Calculated properties

SnAu2Ti (#123) | DFT (r2SCAN) | volume: 18 Å³/atom
Co4NiNb (#216), on the lattice of NbIrCo4 | HSEsol | density of states within about 0.2 eV of the Fermi level: 0.544 states/eV per atom | spin polarisation near the Fermi level: -57.35 % | largest spin moment on one atom: 2.109 μB
Ga3ZrHf5O3 (#8) | DFT-PBEsol | volume: 15 Å³/atom
GaInPSb (#160), on the lattice of InAlPSb | DFT-PBEsol | lowest optical phonon at the zone centre (negative if imaginary): 31.87 cm⁻¹
K2O (#136) | DFT-PBEsol | volume: 25 Å³/atom [measured: K2O (Fm-3m): volume 22.22 Å³/atom (diffraction)]
PtRuO4 (#65), -1.2% biaxial strain in the (001) plane | HISS (remark: doubtful: the run may have ended in a false, metastable or unconverged electronic or spin state) | calculated smallest direct gap: 0.844 eV
scheelite-type VYO4 (#88) | DFT (r2SCAN) | density: 4.770 g/cm³ | mean distance to the nearest neighbour: 1.832 Å | lattice constant a: 5.034 Å | lattice constant c: 11.20 Å | shortest distance from V to another atom: 1.727 Å [measured: a = 5.032, c = 11.233 Å (powder, synchrotron X-ray diffraction); VYO4 (I41/amd): density 4.22 g/cm³ (298 K)]
AuPdTi (#107) | DFT-PBEsol | lowest optical phonon at the zone centre (negative if imaginary): 136.0 cm⁻¹
InCoO4 (#14), on the lattice of IrInO4 | rMS-RPBEl | density of states within about 0.4 eV of the Fermi level: 0.406 states/eV per atom | spin polarisation near the Fermi level: -93.05 % | largest spin moment on one atom: 0.828 μB
V3TaO10 (#1) | DFT (r2SCAN) | calculated band gap: 2.1 eV
AlGaIn2As4 (#25) | r2SCAN+D3(BJ) (remark: doubtful: it includes the strain energy of another functional's geometry) | formation energy: -0.4 eV/atom
GeSe2 (#166), on the lattice of HfSe2 | rVV10 (remark: without LO-TO splitting) | highest zone-center phonon: 236 cm-1
Rb4Li2BiSb (Amm2), +3% uniaxial strain along [001] | PET-OMat-S (machine-learned potential) | energy relative to the unstrained cell: 1.337 meV/atom | uniaxial stress, positive in tension: 0.348 GPa
Al5In2P3As4 (#160), -4.5% uniaxial strain along [0001], other dimensions held | MACE-MPA-0+D3(BJ) (machine-learned potential) | energy relative to the unstrained cell: 22.39 meV/atom | uniaxial stress, positive in tension: -6.955 GPa
Ba2Te2SeS (#1), -2.4% biaxial strain in the (001) plane | GW (G₀W₀@r2SCAN) | calculated smallest direct gap: 1.928 eV
CdMg2O3 (#187), on the lattice of Mg2ZnO3 | hybrid DFT (HSE06) | calculated band gap: 2.7 eV
GaHfCa (#129) | LDA (VWN) | density of states within about 0.2 eV of the Fermi level: 0.762 states/eV per atom
MgSc2O4 (#160) | MACE-MPA-0 (machine-learned potential) | shear modulus (Hill average): 53.20 GPa | Young's modulus (Hill average): 140.8 GPa | elastic constant C11: 222.3 GPa | elastic constant C12: 137.9 GPa | elastic constant C13: 76.37 GPa | elastic constant C33: 188.2 GPa
GaAlPBi (#25) | DFT (LDA) | volume: 25 Å³/atom
ZnHg4S5 (#160) | PET-MAD-S 1.6 (machine-learned potential) (remark: without LO-TO splitting) | highest zone-center phonon: 317 cm-1
Ba2Br5 (Ibam) | AM05 (remark: doubtful: it includes the strain energy of another functional's geometry) | formation energy: -1.9 eV/atom
Ir2ZrSc (#12) | hybrid DFT (HSE06) | density of states within about 0.4 eV of the Fermi level: 0.358 states/eV per atom
AlAgS2 (#166), -1% biaxial strain in the (0001) plane | DFT-PBEsol | calculated band gap: 1.5 eV [measured: unstrained AlAgS2 (I-42d): band gap 3.13 eV (single crystal, room-temperature gap)]
BaAu2P4 (Fddd), +2% biaxial strain in the (010) plane, other dimensions held | HISS | calculated band gap: 0.8 eV
MoZrHf2C4 (#47) | DFT-PBEsol | bulk modulus: 271 GPa
GaV2Ta (#123) | WC | volume: 15 Å³/atom
Hg4MgO5 (#87) | DFT-PBEsol | calculated band gap: 0.0 eV
Hf2TaN (Cmmm), on the lattice of Hf2ZrN | LDA (VWN) (remark: doubtful) | mean Fermi velocity: 3.385 10⁵ m/s
γ-Mg2SiO4, +3% biaxial strain in the (110) plane | r2SCAN+D4 | lowest optical phonon at the zone centre (negative if imaginary): 183.7 cm⁻¹ | mean electronic relative permittivity: 2.923 | long-wavelength refractive index (mean over directions): 1.710 [measured: unstrained Mg2SiO4 (olivine): refractive index 1.651 (at 589 nm, mean index)]
Ta2TiC3 (#12) | optB88-vdW | volume: 11 Å³/atom
K2Mg2PBi (#99) | hybrid DFT (HSE06) | calculated smallest direct gap: 1.357 eV
zincblende MgSe, -1.5% biaxial strain in the (001) plane | hybrid DFT (HSE06) | calculated band gap: 3.6 eV [measured: unstrained MgSe (zinc blende, F-43m): band gap 4.05 eV (300 K)]